r2SCAN run on monoclinic Ta-Ni-Os compound TaNiOs [No. 11] finished: bulk modulus K = 261 GPa
HSEsol run on MgZn3S4 [P-43m] finished: calculated VBM–CBM gap = 3.50 eV; vs experiment: Zn0.75Mg0.25S (alloy, P63mc): band gap 3.95 eV (film, 300 K, optical transmission)
Boltzmann equation in the hybrid HSE06 run on rhombohedral CdNi2TeO6 [No. 146] finished: proportion of lattice thermal conductivity due to interband phonon tunnelling at 300 K (Boltzmann transport, HSE06) = 3.58 %, average phonon linewidth as a percentage of frequency at 300 K from a BTE calculation at the HSE06 level = 1.86 %
optB86b-vdW run on BaGa [R-3m] finished: crystal density = 4.54 g/cm3, decomposition energy (negative if stable) = 44 meV per atom, density of states at the Fermi energy = 0.44 per eV per atom
r²SCAN+D4 run on GeAs4Se4 [P-3m1] finished: integrated solar absorptance A_sol of an optically flat surface = 40 %, Q_LSP (−ε′/ε″) at 633 nm = 0.00, optical reflectance for 633 nm light = 61 %, polarised reflectance contrast ΔR at 633 nm = 1 points
r²SCAN+rVV10 run on CsDyZnTe3 [Cmcm] finished: formation enthalpy = -1.31 eV atom⁻¹
r2SCAN run on Fe5AlSi4 [P4/mmm], (110) surface, no spin finished: surface energy σ = 2.30 J/m2
HSE06 run on orthorhombic In2Te2S [No. 44] finished: lattice contribution to the thermal conductivity at 300 K, maximum over all directions (Boltzmann transport, HSE06) = 5.76 W/mK
r2SCAN run on orthorhombic iridium zinc boride (Ir11Zn6B5) [No. 25] finished: total magnetic moment per atom = 0.00 Bohr magnetons per atom
r²SCAN+U run on monoclinic Li2Cr(CO3)(PO4) [No. 4] finished: min ω_opt(Γ) = 90 cm-1
HSE06, on the structure from r²SCAN+U, of the electrons alone, at long wavelengths run on rhombohedral MgNiGe2O6 [No. 146] finished: RI = 1.918, birefringence = 0.030
r2SCAN run on rhombohedral Fe-Co-Al compound Fe4CoAl2 [No. 166] finished: highest magnetic moment on any atom = 2.80 μB, net magnetization = 1.54 T, magnitude of the spin polarization at the Fermi level = 50 %, magnetic energy difference ΔE = E_other − EFM (lowest-energy other order) = 8 meV per magnetic atom
r2SCAN run on rhombohedral radium zinc oxide (Ra3ZnO4) [No. 167] finished: total magnetic moment per atom = 0.00 Bohr magnetons per atom
r2SCAN run on (102)-oriented tetragonal ErB2C2 surface [No. 127] finished: surface energy σ = 1.95 J/m2
r2SCAN run on Sc4Ni4Ge7 [I4/mmm] finished: total magnetic moment per atom = 0.00 Bohr magnetons per atom
r²SCAN+rVV10 run on AgCuHgGeTe4 [I-4] finished: r2SCAN BTE mean free path Λ50 at 50% thermal conductivity accumulation at 300 K = 78.1 nm, four-phonon scattering rate of heat-carrying phonons normalized to their total rate at 300 K (Boltzmann equation, r2SCAN functional) = 24.9 %
r²SCAN+rVV10 run on orthorhombic scandium rhodium silicide (Sc5Rh4Si6) [No. 71] finished: bulk modulus K = 143 GPa
Meep, on r²SCAN run on rhombohedral Bi3Te2Se2 [No. 166], gap: HSE06, wavelength: 215, period: 100, width: 30, height: 150 finished: wire-grid ER (215 nm) = 5.2 dB, TM transmittance of the wire grid at 215 nm = 24 %
r2SCAN run on trigonal magnesium cadmium oxide (Mg2CdO3) [No. 164] finished: electronic contribution to the dielectric constant from r2SCAN = 3.76
HSE06 run on monoclinic ruthenium phosphide (RuP4) [No. 14] finished: calculated Eg^dir = 1.63 eV; vs experiment: RuP4 (r, CdP4 type, P21/c): band gap 0.38 eV (powder, 300 to 500 K, thermal gap, twice the resistivity activation energy, resistivity vs temperature)
DD-r²SCANH with spin-orbit coupling run on orthorhombic lanthanum gold oxide (La4Au2O9) [No. 60] finished: calculated VBM–CBM gap = 4.26 eV
LDA run on monoclinic titanium nitride (Ti6N5) [No. 12], compare: elements finished: band gap calculated within the local density approximation = 0.00 eV
derived from HSE06 and from r²SCAN's bands fitted to HSE06's (with spin-orbit coupling) run on orthorhombic Sc2SeS2 [No. 70], temperature: 300, bands: hse06, carriers: holes, doping: 19 finished: calculated band gap with SOC = 1.55 eV
r2SCAN run on tetragonal calcium chromium carbide (CaCr4C4) [No. 87] finished: V/N = 10.8 Å³/atom
r²SCAN+U run on tetragonal lanthanum silver titanium oxide (LaAgTiO4) [No. 129] finished: crystal density = 6.35 g/cm3, decomposition energy (negative if stable) = 87 meV per atom
an optimally tuned hybrid (PBE-based, with a spin-orbit correction) run on tetragonal Be2GeSiP4 [No. 82] finished: calculated Eg^dir − Eg (optimally tuned hybrid) = 0.36 eV
r2SCAN run on SmGaO3 [Pnma] (remark: 4f moments left out) finished: total magnetic moment per atom = 0.00 Bohr magnetons per atom
r2SCAN run on G-phase Ti6Ni7Al16 finished: V/N = 13.9 Å³/atom
r²SCAN+U run on grattarolaite (Fe3O3(PO4)) [R3m] finished: bulk modulus K = 155 GPa
r²SCAN+U run on tetragonal potassium oxide (KO3) [No. 140] finished: bulk modulus K = 22 GPa
r²SCAN+U run on BaHo2NiO5 [Immm], (112) surface finished: surface energy σ = 1.26 J/m2
r2SCAN run on triclinic Nb2Sb4O11 [No. 2] finished: total magnetic moment per atom = 0.00 Bohr magnetons per atom